| compound | symmetry | case | measured | theory | remark | computed E_gap [eV] |
|---|---|---|---|---|---|---|
| Cd16TcSi15N32 | P1, No. 1 | - | - | HSE06 | - | 0.97 |
| MgCdZn2Se4 | I-42m | - | - | HSE06 | - | 2.35 |
| TbCrTeO6 | P-31c, No. 163 | - | - | HSE06 | 4f levels left out | 4.46 |
| Zn2AlO2N | P63mc | - | - | HSE06 | - | 3.22 |
| Zn2SiSe4 | I-4, No. 82 | - | - | HSE06 | - | 2.77 |
| cadmium germanium diphosphide chalcopyrite | - | - | band gap 1.72 eV (chalcopyrite, 298 K, direct) | HSE06 | - | 1.59 |
| K2UTeO7 | P2_1/c, No. 14 | - | - | DD-r²SCANH with spin-orbit coupling | - | 5.22 |
| pyroxene-type BiGaO3 | - | - | - | HSE06 | - | 3.08 |
| AgCu3In4Te8 | P1 | - | - | HSE06 | - | 1.00 |
| BaAl5 | P6/mmm | - | - | r²SCAN+rVV10 | - | 0.00 |
| Tl2TiTeO6 | R3, No. 146 | - | - | r²SCAN+rVV10 | - | 1.39 |
| Nd2SiS5 | P21/c | - | - | HSE06 | 4f levels left out | 3.30 |
| Sb2S3 | R-3m | - | Sb2S3 (orthorhombic stibnite, Pnma): band gap 1.7 eV (single crystal, optical absorption) | HSE06 | - | 0.83 |
| SrLaScO4 | Cmc2_1, No. 36 | - | - | HSE06 | - | 5.42 |
| Tl4Au6Se5 | P31m, No. 157 | - | - | r²SCANh | - | 1.73 |
| GaNbO3 | C2/m, No. 12 | - | - | HSE06 | - | 2.41 |
| V3W2O12 | Pbcn, No. 60 | - | - | r²SCAN+U | - | 0.00 |
| In16O24F | R-3, No. 148 | NSP calculation | - | r²SCAN+rVV10 | - | 0.00 |
| Bi4As2Se3 | P-3m1, No. 164 | - | - | HSE06 | - | 0.79 |
| Pr2GeP | Cmcm | - | - | HSE06 | 4f levels left out | 0.00 |
| ordered Cd0.5Zn0.5S | P-4m2, No. 115 | - | - | DD-r²SCANH with spin-orbit coupling | - | 3.08 |
| TlTeF5 | Pnma, No. 62 | - | - | r²SCAN+rVV10 | - | 4.93 |
| Sr2BN2F | Pnma, No. 62 | - | - | HSE06 | - | 3.77 |
| beta-AgVO3 | Cm | - | - | HSE06 | - | 2.84 |